We ran HSE06 on Rb2Ge2S5 (C2/c, monoclinic) and found that its calculated band gap is 3.58 eV. We ran HSE06 on ZrSnSe4 (Cmc21, orthorhombic) and found that its calculated band gap is 1.03 eV. When Nb12Al3Sb (Pmmm, orthorhombic) is calculated with r²SCAN, the calculated band gap is 0.00 eV. We ran HSE06 on thortveitite-type indium germanate (C2/m, monoclinic) and found that its calculated band gap is 3.86 eV. In experiments on it, the band gap is 4.43 eV. We ran r²SCAN on Zr4RuCu (P4/mmm) and found that its calculated band gap is 0.00 eV. When BaMgCdF6 (Imma, orthorhombic) is calculated with HSE06, the calculated band gap is 6.65 eV. When LaRuSn3 (Pm-3n, cubic) is calculated with r²SCAN, the calculated band gap is 0.00 eV. In experiments on it, the band gap is 0 eV (Pr3Rh4Sn13 type, a metal, no gap). When Rb2KNpO5 (Immm, orthorhombic) is calculated with r²SCAN, the calculated band gap is 1.31 eV. When AgF (P63/mmc) is calculated with HSE06, the calculated band gap is 1.70 eV. Measurements on AgF (Fm-3m) find a band gap of 2.8 eV (4.8 K). We ran HSE06 on Sc2Zr5O13 (R3, rhombohedral) and found that its calculated band gap is 5.45 eV. We ran r2SCAN+rVV10 on Ba2PtP2 (C2/m, monoclinic) and found that its calculated band gap is 0.00 eV. We ran HSE06 on osmium disilicide (Cmce, orthorhombic) and found that its calculated band gap is 1.43 eV. When it is measured, the band gap is 1.4 eV (orthorhombic). We ran HSE06 on Rb2KScBr6 (C2/m, monoclinic) and found that its calculated band gap is 4.77 eV. We ran HSE06 on CuTiSn2Se5 (Cmc21, orthorhombic) and found that its calculated band gap is 0.00 eV. When KSrTiF6 (Imma, orthorhombic) is calculated with HSE06, the calculated band gap is 3.26 eV. When BaBiNbO6 (P-31c, trigonal) is calculated with HSE06, the calculated band gap is 2.85 eV. When SnP2 (Cmmm, orthorhombic) is calculated with HSE06, the calculated band gap is 0.00 eV. When Ba2Au2SbAs (P-6m2, hexagonal) is calculated with HSE06, the calculated band gap is 0.00 eV. When Fe2Cr3O12 (P21/c, monoclinic) is calculated with HSE06, the calculated band gap is 3.22 eV. When perovskite lanthanum rhodate is calculated with HSE06, the calculated band gap is 2.13 eV. As measured, it has a band gap of 1.6 eV. When AlBS3 (Cmc21, orthorhombic) is calculated with r2SCAN+rVV10, the calculated band gap is 2.54 eV. We ran HSE06 on CsRb6KO (P1) and found that its calculated band gap is 0.00 eV. We ran HSE06 on urusovite (CuAlO(AsO4)) and found that its calculated band gap is 4.43 eV. We ran r2SCAN+rVV10 on CaLa2CBi (P4/mmm) and found that its calculated band gap is 0.00 eV.